Simulation summary

## Mg6HgSe3Te4 (R3m)
AM05 results
volume: 31 Å³ per atom

## Sr₂CuGe (Amm2)
rev-vdW-DF2 results
energy of formation: -0.4 eV per atom

## HfAuLi₂ (F4̄3m)
SCAN results
energy of formation: -0.3 eV per atom

## ordered Ba₀.₂₅Sr₀.₇₅S (P4/mmm), pressurized to 2 GPa
r2SCAN+SOC results
volume: 28 Å³ per atom

## Na₂CdGeTe₂Se₂ (C2)
GGA-PBEsol results
mean electron mass: 0.13 electron masses

## NbPtTl (F4̄3m)
r²SCAN results
energy of formation: -0.2 eV per atom

## ordered TaSi₀.₅Ge₁.₅ (Cm), with the lattice vectors of Mo₂SiGe₃
r²SCAN results
resistivity at 300 K: 8 μΩ cm
measured: unstrained TaSi0.5Ge1.5 (alloy, P6222): resistivity 46 μΩ cm (298 K)

## Ni₂BiPTe₂ (Pm)
r2SCAN+rVV10 results
density of states within about 0.4 eV of the Fermi level: 0.440 states/eV per atom
highest zone-centre vibration of the computed cell: 312.7 cm⁻¹
energy of mixing from NiPTe and NiBiTe in the P3m1 structure: 7.160 meV/atom

## W2GaC (P63/mmc), at 3 GPa
MACE-MPA-0 (machine-learned potential) results
volume: 13 Å³ per atom

## cubic double perovskite Ba₂ScTaO₆
r2SCAN+rVV10 results
volume: 14 Å³ per atom

## In2Ga2AlN5 (R3m)
GGA-PBEsol results
energy of formation: -0.4 eV per atom

## Mg2Sc6BO (Fm-3m)
r²SCAN results
remark: doubtful
electron-phonon coupling constant λ: 0.703
electrons' mean free path at 300 K: 1.914 nm

## ordered Nb₂W₀.₅Mo₀.₅ (P3̄m1)
GGA-PBEsol results
resistivity times mean free path, ρλ (along c): 5.899 10⁻¹⁶ Ω m²

## Na₂Li₂BaP₂ (R3̄m)
r2SCAN+D3(BJ)-ATM results
mean electron mass: 0.41 electron masses

## Cs2HgS2 (I4/mmm)
BEEF-vdW results
energy of formation: -0.9 eV per atom

## PoO₂ (Fm3̄m), (001) biaxial strain, ε = +3%
r²SCAN results
energy relative to the unstrained cell: 28.87 meV/atom
mean in-plane stress, positive in tension: 10.94 GPa

## ZrTaSnS6 (P3m1), at 1 GPa
HISS results
calculated band gap: 0.0 eV

## CaZnOS (P6₃mc), uniaxially strained by -1.5% along [112̄0]
DFT-LDA results
energy relative to the unstrained cell: 1.284 meV/atom
uniaxial stress, positive in tension: -1.675 GPa

## NiAs-type PtSn, +1.6% (112̄0) biaxial strain, out-of-plane dimension fixed
mBEEF results
density of states within about 0.2 eV of the Fermi level: 0.355 states/eV per atom
mean Fermi velocity: 10.06 10⁵ m/s
energy relative to the unstrained cell: 9.139 meV/atom
mean in-plane stress, positive in tension: 4.750 GPa

## Eu4Pt (P2/m)
GGA-PBEsol results
density of states within about 0.2 eV of the Fermi level: 2.106 states/eV per atom
spin polarisation near the Fermi level: 75.74 %
shear modulus (Hill average): 9.87 GPa
Young's modulus (Hill average): 25.44 GPa
largest spin moment on one atom: 6.863 μB
Poisson's ratio (Hill average): 0.289

## Ge5Si7 (P3m1)
DFT-LDA results
mean electron mass: 0.26 electron masses

## SrAl₂Te₄ (I422), (001) biaxial strain, ε = -1.5%
r2SCAN-L results
calculated band gap: 1.7 eV

## Sn₃P₄ (P4̄3m)
DFT-LDA results
hole mass (harmonic mean over directions): 0.353 m_e

## Ca₃CdRu₂Zn₆ (R3m)
r²SCAN results
density: 6.399 g/cm³
mean distance to the nearest neighbour: 2.763 Å
lattice constant a: 5.384 Å
lattice constant c: 25.65 Å
mean distance from Ca to its 16 nearest neighbours: 3.170 Å
mean distance from Cd to its 16 nearest neighbours: 3.150 Å

## Sr₂CaAg₃ (P4/mmm)
BLYP results
volume: 30 Å³ per atom

## chalcopyrite ZnGeAs₂, pressurized to 2 GPa
rev-vdW-DF2 results
volume: 23 Å³ per atom
measured: ZnGeAs2 (I-42d) at ambient pressure: volume 22.40 Å³/atom (diffraction)

## Rh₄Sn₃Pb₅ (P4̄3m), uniaxially strained by +1.2% along [110]
SevenNet-l3i5 (machine-learned potential) results
energy relative to the unstrained cell: 0.390 meV/atom
uniaxial stress, positive in tension: 0.437 GPa

## IrPtCuAl (F4̄3m)
r²SCAN results
density of states within about 0.2 eV of the Fermi level: 0.336 states/eV per atom
mean Fermi velocity: 6.590 10⁵ m/s
Drude plasma energy (mean over directions): 5.769 eV
resistivity times mean free path, ρλ (mean over directions): 11.47 10⁻¹⁶ Ω m²

## CsRbCaBrI₃ (Imm2)
MS2 results
remark: doubtful: it includes the strain energy of another functional's geometry
energy of formation: -1.9 eV per atom

## ordered In₀.₆Ga₀.₄P₀.₄Sb₀.₆ (C2), +1.6% (010) biaxial strain, out-of-plane dimension fixed
HSE results
calculated smallest direct gap: 0.615 eV

## ZrMoN (Pmn2₁)
r2SCAN+SOC results
density of states within about 0.2 eV of the Fermi level: 0.531 states/eV per atom

## ordered Mg₀.₅Cd₀.₅S (R3m), pressurized to 1.5 GPa
GGA-PBEsol results
lowest optical phonon at the zone centre (negative if imaginary): 53.72 cm⁻¹
mean lattice thermal conductivity at 300 K: 10.35 W/(m K)
lattice thermal conductivity across the c axis at 300 K: 11.50 W/(m K)
lattice thermal conductivity along the c axis at 300 K: 8.031 W/(m K)
mean lattice thermal conductivity at 300 K with a single isotope of each element: 10.67 W/(m K)